DFT results

crystal & space group & system & functional & result & expt. \\
\hline
α-hexalithium uranate & - & - & B1WC & calculated smallest direct gap 3.974 eV & - \\
CuFeO4Sr2 & C2/m & at 4.5 GPa & hybrid DFT (HSE06) & calculated smallest direct gap 2.530 eV; largest local magnetic moment (spin contribution) 2.639 μ_B & - \\
C8H10N14O4 & P-1 & -2% biaxial strain in the (001) plane & rVV10 & calculated smallest direct gap 1.912 eV & - \\
copper indium ditelluride & Pmn21 & -3% biaxial strain in the (001) plane & HISS & calculated smallest direct gap 0.727 eV; strain-induced change in total energy 11.14 meV atom⁻¹; mean in-plane stress (negative in compression) -2.018 GPa & unstrained CuInTe2 (I-42d): band gap 0.95 eV \\
C6H6S6 & P21/c & at 3 GPa & DFT (r2SCAN) & calculated smallest direct gap 2.523 eV & - \\
C4H8N10O8 & P-1 & at 3 GPa & HSEsol & calculated smallest direct gap 3.745 eV; directionally averaged hole effective mass (harmonic mean) 3.529 mₑ & - \\
Al3N4Sc & R3m & -1.5% biaxial strain in the (11-20) plane & hybrid DFT (HSE06) & calculated smallest direct gap 4.453 eV; strain-induced change in total energy 6.649 meV atom⁻¹; mean in-plane stress (negative in compression) -6.122 GPa & - \\
AsB2P & R3m & -2.4% biaxial strain in the (10-10) plane & evGW@r2SCAN & calculated smallest direct gap 3.690 eV & - \\